First-principles data

Q: What does DFT-PBEsol give for SrSnO₂ (space group P2₁/c)?
A: The formation energy from the elements is -2.1 eV per atom.

Q: What does DFT-PBEsol give for D011 NiAl₃?
A: The formation energy from the elements is -0.4 eV per atom.
Experiment gives it a formation enthalpy of -36 kcal/mol (orthorhombic, 298 K).

Q: What does PW91 give for delta′-Ti2N (space group I41/amd) (remark: doubtful: it includes the strain energy of another functional's geometry)?
A: The formation energy from the elements is -1.5 eV per atom.
As measured, Ti2N (P42/mnm) has a formation enthalpy of -397.4 kJ/mol, or -1.373 eV/atom (handbook value quoted as experimental).

Q: What does DFT-PBE give for an atomically thin sheet of Cr₂Si₂TeS₅ (remark: not the ground state)?
A: The formation energy from the elements is -0.5 eV per atom.

Task: estimate the DFT-PBEsol result for wurtzite-derived MgGeN₂.
Answer: formation energy from the elements -0.7 eV per atom

Q: What does MACE-MPA-0 (machine-learned potential) give for Zn₄Sn₃GeO₁₂ (space group Cm)?
A: The formation energy from the elements is -1.5 eV per atom.

Task: estimate the MACE-MPA-0 (machine-learned potential) result for Cd₂HfZrO₆ (space group R3).
Answer: formation energy from the elements -2.6 eV per atom

Q: What does PBE+D3(BJ) give for Sb4Se3SI4 (space group Pm)?
A: The formation energy from the elements is -0.5 eV per atom.

Q: What does r²SCAN+rVV10 give for ZnAl2S4 (space group Fd-3m) (remark: doubtful: it includes the strain energy of another functional's geometry)?
A: The formation energy from the elements is -1.3 eV per atom.

Task: estimate the MACE-MPA-0 (machine-learned potential) result for K₂Al₂ZrO₆ (space group R3̄m).
Answer: formation energy from the elements -2.7 eV per atom

Task: estimate the PET-OMAD-S (machine-learned potential) result for RuIrSi₂ (space group P4/mmm).
Answer: formation energy from the elements -0.6 eV per atom

Q: What does DFT-PBEsol give for Ni₂AlAs (space group Pmn2₁) (remark: doubtful: it includes the strain energy of another functional's geometry)?
A: The formation energy from the elements is -0.4 eV per atom.

Task: estimate the DFT-PBE result for Fe₃Ir₄In (space group Pmmm) (remark: doubtful: it includes the strain energy of another functional's geometry).
Answer: formation energy from the elements 0.1 eV per atom

Q: What does DFT-PBEsol give for Co3Fe (space group Pm-3m)?
A: The formation energy from the elements is 0.0 eV per atom.

Q: What does DFT-r2SCAN give for Li4Cd2SnGeS8 (space group Pm) (remark: doubtful: it includes the strain energy of another functional's geometry)?
A: The formation energy from the elements is -1.0 eV per atom.

Q: What does r²SCAN+rVV10 give for Sn2SeTe (space group P21/m)?
A: The formation energy from the elements is -0.4 eV per atom.

Task: estimate the PBEsol+D3(BJ) result for AlGa₃O₆ (space group R3) (remark: doubtful: it includes the strain energy of another functional's geometry).
Answer: formation energy from the elements -2.3 eV per atom

Q: What does RPBE give for FePb2TaO6 (space group Fm-3m) (remark: doubtful: it includes the strain energy of another functional's geometry)?
A: The formation energy from the elements is -1.6 eV per atom.

Task: estimate the DFT-r2SCAN result for GaAl7As4Sb4 (space group Cm).
Answer: formation energy from the elements -0.4 eV per atom

Q: What does DFT-PBE give for SrPbZr₂O₆ (space group P4mm)?
A: The formation energy from the elements is -2.9 eV per atom.

Task: estimate the PBE+D3(BJ) result for a sheet of NbNBr (space group P3m1) (1 layer).
Answer: formation energy from the elements -0.6 eV per atom

Task: estimate the DFT-PBE result for Zn₂CdSSe₂ (space group P1) (remark: doubtful: it includes the strain energy of another functional's geometry).
Answer: formation energy from the elements -0.7 eV per atom

Task: estimate the DFT-PBEsol result for BP (space group R3̄m) (remark: doubtful: it includes the strain energy of another functional's geometry).
Answer: formation energy from the elements -0.3 eV per atom
Measurements on BP (cubic, F-43m) find a formation enthalpy of -29 kcal/mol (295 K, from violet phosphorus).

Task: estimate the PBE+D3(BJ) result for an atomically thin sheet of VSnSe₄ (space group P2/m) (1 layer).
Answer: formation energy from the elements -0.3 eV per atom